DFT results

Crystal, Space group, Case, Functional, Result, measured
K2CdSnCl6, "R3, rhombohedral", -, DFT (r2SCAN), Debye temperature (elastic) 179.2 K, -
EuCu4P3, P4/mmm, -, DFT (r2SCAN), heat of formation -0.5 eV/atom, -
Al6NP4As, P3m1, at 4 GPa, M06-SX, computed E_g (direct) 1.220 eV; median optical transition energy 6.035 eV, -
InYPo2, R-3m, -, LDA (VWN), computed E_gap 0.0 eV, -
Ga2O3, "Ia-3, cubic", -, MACE-MPA-0 (machine-learned potential), mean atomic volume 10 Å³ per atom, "Ga2O3 (C2/m): volume = 10.44 Å³/atom (273 K, diffraction)"
Zr2NbFe2, Immm, -, BEEF-vdW, heat of formation -0.1 eV/atom, -
Ga2AlN2Sb, P63mc, at 0.5 GPa, EV93, computed E_gap 0.0 eV, -
Ta6PdPt, "Pm-3, cubic", uniaxially strained by +0.8% along [111], DFT (r2SCAN), unit-cell edge length a 5.174 Å; theoretical density 16.63 g cm⁻³; mean nearest-neighbour distance 2.658 Å; shortest Pt–X distance (X in the first shell) 2.885 Å; longest Pt bond length in the first coordination shell 2.898 Å; strain averaged over the two transverse directions -0.275 %, -